DFT results

DFT-r2SCAN run on O2 Ti1 [Pna2₁, orthorhombic], at the lattice parameters of GeO₂ (remark: without LO-TO splitting) finished: highest phonon wavenumber at q = 0 (without LO–TO splitting) = 920 cm-1; vs experiment: unstrained O2 Ti1 (rutile, P42/mnm): highest zone-centre phonon 826 cm⁻¹ (Raman)
PET-OMat-S (machine-learned potential) run on Ir3 Mg1 [Imm2, orthorhombic], (001) plane strained biaxially by -1.5% (remark: without LO-TO splitting) finished: highest phonon wavenumber at q = 0 (without LO–TO splitting) = 351 cm-1
SevenNet-0 (machine-learned potential) run on Sn2Ge4SiC [Fmm2], +2.4% uniaxial strain along [001] (remark: doubtful: it relaxed to a cell whose proportions differ from the given one's by over 8%; without LO-TO splitting) finished: highest phonon wavenumber at q = 0 (without LO–TO splitting) = 529 cm-1
Stillinger-Weber (force field) run on Cd3 Hg2 S1 Te4 [R3m, rhombohedral] (remark: without LO-TO splitting) finished: highest phonon wavenumber at q = 0 (without LO–TO splitting) = 329 cm-1